First-principles data

CdZnO$_2$ [P3m1], +1% uniaxial strain along [0001] by DFT (PBEsol) → volume 14 Å³/atom
hcp aluminum [P6$_3$/mmc] by vdW-DF → density of states within about 0.2 eV of the Fermi level 0.417 states/eV per atom, mean Fermi velocity 15.34 10⁵ m/s
NiBr2, sheet by TPSS → ionization potential 6.2 eV
CoCuC$_2$ [Amm2], at 4.5 GPa by DFT (PBE) → computed band gap 0.0 eV
layered hexagonal aluminum nitride, -2.4% uniaxial strain along [0001] by B3LYP → computed band gap 5.4 eV [experimental value: unstrained AlN (phase not stated): band gap = 5.9 eV (298 K, listed as indirect)]
Sn$_2$GeSi$_7$ [Imm2], +4.5% shear strain between [001] and [100] by MS2 → computed band gap 0.2 eV
β-NiMn, -4.5% uniaxial strain along [111] by DFT (PBEsol) → density of states within about 0.2 eV of the Fermi level 0.832 states/eV per atom, mean Fermi velocity 3.282 10⁵ m/s, spin polarisation near the Fermi level -54.16 %, largest spin moment on one atom 3.287 μB, energy relative to the unstrained cell 26.12 meV/atom, uniaxial stress, positive in tension -16.32 GPa
Sc4YN5 [Immm] by DFT (PBEsol) → formation energy -2.0 eV/atom
Cd$_2$SSe [P4/mmm] by DFT (PBEsol) → density of states within about 0.2 eV of the Fermi level 0.109 states/eV per atom
CsCl-type nickel monoaluminide, at 3 GPa by DFT-LDA (remark: without LO-TO splitting) → highest zone-center phonon 319 cm-1
NiCo2S4 [Fd-3m] by DFT (PBEsol) → density of states within about 0.4 eV of the Fermi level 0.520 states/eV per atom
bcc antimony by DFT (PBEsol) → density 7.832 g/cm³, mean distance to the nearest neighbour 3.225 Å, lattice constant a 3.724 Å, shortest distance from Sb to another atom 3.225 Å [experimental value: Sb (rhombic): density = 6.62 g/cm³]
antimony sulfochloride (SbSCl) [Pnma] by r2SCAN+D3(BJ) → hole mass (harmonic mean over directions) 0.691 m_e
NbTi$_2$O$_6$ [P$\bar{3}$m1] by r2SCAN meta-GGA (remark: doubtful: it includes the strain energy of another functional's geometry) → formation energy -2.9 eV/atom
beta-YDS, +1% uniaxial strain along [001] by r2SCAN meta-GGA → volume 13 Å³/atom [experimental value: unstrained Y2Si2O7 (C2/m): volume = 12.92 Å³/atom (280 K, diffraction)]
HfZrSe$_2$Te$_2$, 2D sheet by DFT (PBE) → mean distance to the nearest neighbour 2.758 Å, height between the outermost atoms 3.699 Å, lattice constant a 3.868 Å, lattice constant b 6.708 Å, mean distance from the Zr site to its 6 nearest neighbours 2.778 Å
RbLaS2 (rubidium lanthanum sulfide) [R-3m], under biaxial strain of -1.2% in the (10-10) plane by PET-OMAD-S (machine-learned potential) → energy relative to the unstrained cell 1.531 meV/atom, mean in-plane stress, positive in tension -0.746 GPa
CrNi$_3$ [R$\bar{3}$m], -2.4% biaxial strain in the (0001) plane by DFT (PBEsol) → density of states within about 0.2 eV of the Fermi level 1.460 states/eV per atom, mean Fermi velocity 2.548 10⁵ m/s, spin polarisation near the Fermi level -27.25 %, largest spin moment on one atom 0.370 μB
Ti$_2$NbN$_3$ [Immm], -2% biaxial strain in the (100) plane by DFT (PBE) → volume 10 Å³/atom
YHF$_2$ [P4/mmm] by DFT (PBEsol) → density 2.683 g/cm³, mean distance to the nearest neighbour 2.142 Å, lattice constant a 4.314 Å, lattice constant c 4.255 Å, mean distance from the Y site to its 6 nearest neighbours 2.147 Å
NbWMo$_2$S$_8$ [Pmm2], -3% biaxial strain in the (010) plane by r2SCAN meta-GGA → density of states within about 0.4 eV of the Fermi level 0.225 states/eV per atom
B1 silicon carbide by MACE-MPA-0 (machine-learned potential) (remark: doubtful: it includes the strain energy of another functional's geometry) → energy relative to the P3m1 structure -19.91 meV/atom
HfSnC$_2$ [Cm], +3% shear strain between [010] and [001] by DFT (PBEsol) → computed smallest direct gap 1.792 eV
InGa2As3 [P3m1], -0.8% biaxial strain in the (10-10) plane by DFT (PBEsol) → lowest optical phonon at the zone centre (negative if imaginary) 40.52 cm⁻¹
ZrOs$_2$ [P6$_3$/mmc], +2.4% biaxial strain in the (0001) plane by r2SCAN meta-GGA (remark: doubtful) → energy relative to the unstrained cell 25.08 meV/atom
InSbSTe$_2$, 2D sheet by DFT-LDA (remark: doubtful) → ionization potential 6.1 eV
TaNbC$_2$ [R$\bar{3}$m], +3.6% biaxial strain in the (0001) plane by DFT (PBEsol) → density of states within about 0.2 eV of the Fermi level 0.354 states/eV per atom, mean Fermi velocity 7.261 10⁵ m/s, energy relative to the unstrained cell 51.25 meV/atom, mean in-plane stress, positive in tension 19.82 GPa
TaPBr [P-3m1] by PBE+D3(BJ) → formation energy -0.5 eV/atom
Ga$_2$Al$_5$ [C2/m] by PET-OMAD-S (machine-learned potential) → bulk modulus 74 GPa
InGaAl2O6 [R3], +0.8% biaxial strain in the (0001) plane by DFT (PBE) → electron effective mass 0.29 m_e
Ag$_3$NbS$_2$Te$_2$ [Cmm2] by DFT (PBE) → formation energy -0.2 eV/atom
InS, sheet, +1.6% uniaxial strain in its plane, at right angles to a shortest lattice vector by HSE06 hybrid DFT → electron affinity 4.4 eV